Computed values

At the DFT-LDA level, ordered Sn$_{0.5}$Ge$_{0.5}$Te$_{2}$ in Cmc2$_{1}$ ((010) plane strained biaxially by -0.75%) shows a mean atomic volume of 29.5 Å3/atom. At the GGA-PBEsol level, MnFeNi2 in Pmmm (-2% biaxial strain in the (001) plane) shows a mean atomic volume of 10.6 Å3/atom. According to PET-OMat-S (machine-learned potential), Mo4As3P in C2 has a mean atomic volume of 15.9 Å3/atom. According to PET-MAD-S 1.6+D3(BJ) (machine-learned potential), PbSi$_{2}$C$_{3}$ in Imm2 (ε_[010] = +1.6%, uniaxial) has a mean atomic volume of 12.6 Å3/atom. At the GGA-PBEsol level, Mo$_{4}$Ta$_{3}$Ti in Cmm2 ((010) plane strained biaxially by +0.5%) shows a mean atomic volume of 16.3 Å3/atom. At the DFT-LDA level, MnCoTe in F-43m shows a mean atomic volume of 15.8 Å3/atom. At the MACE-MPA-0 (machine-learned potential) level, ZrV in Cmmm (remark: not the ground state) shows a mean atomic volume of 18.3 Å3/atom. According to GGA-PBEsol, Mg2GeSiN4 in I-4 (at 10 GPa) has a mean atomic volume of 10.6 Å3/atom. According to MACE-MPA-0 (machine-learned potential), GaCu$_{2}$ScO$_{4}$ in P$\bar{3}$1m has a mean atomic volume of 12.3 Å3/atom. At the PET-OMAD-S (machine-learned potential) level, PtNa$_{2}$H$_{4}$ in I4/mmm ((100) plane strained biaxially by -3%) shows a mean atomic volume of 12.2 Å3/atom. When unstrained PtNa2H4 (I4/mmm) is measured, the volume is 13.49 Å³/atom (diffraction). At the PBE+D3(BJ) level, t-Te shows a mean atomic volume of 31.8 Å3/atom. In experiments on it, the volume is 34.00 Å³/atom (diffraction). At the Stillinger-Weber (force field) level, ordered Cd$_{0.5}$Zn$_{0.5}$Se in P$\bar{4}$m2 shows a mean atomic volume of 25.1 Å3/atom.